Computed values

According to r2SCAN+D3, hcp Mg [P63/mmc] has a lattice parameter a of 3.154 Å and a length of lattice vector c of 5.111 Å. Measurements on it find a = 3.21, c = 5.21 Å (hcp, 298 K). According to PBE, antifluorite Na₂Te has a lattice parameter a of 7.338 Å. Experimentally, it has a = 7.314 Å (diffraction). According to revPBE, NaAlGe [P4/nmm] has a lattice parameter a of 4.220 Å and a length of lattice vector c of 7.535 Å. When it is measured, a = 4.163, c = 7.415 Å (anti-PbFCl type, tetragonal, XRD). According to PBE, L12 NbRh₃ has a lattice parameter a of 3.891 Å. When it is measured, a = 3.857 Å (diffraction). According to MS2, FeGe2 [I4/mcm] has a lattice parameter a of 5.838 Å and a length of lattice vector c of 4.839 Å. As measured, it has a = 5.899, c = 4.941 Å (diffraction). At the vdW-DF3-opt2 level, zinc blende InAs shows a lattice parameter a of 6.134 Å. As measured, it has a = 6.058 Å (zincblende, ambient conditions). At the vdW-DF2 level, La3CuGeSe7 [P63] shows a lattice parameter a of 11.074 Å and a length of lattice vector c of 6.440 Å. When La3CuGeSe7 (P63) is measured, a = 10.62 Å (hexagonal). At the PBEsol level, alpha-SnS [Pnma] shows a lattice parameter a of 11.092 Å, a unit-cell edge length b of 3.983 Å and a length of lattice vector c of 4.238 Å. Experiment gives it a = 11.2, b = 3.987, c = 4.334 Å (diffraction, on the paper's own axes).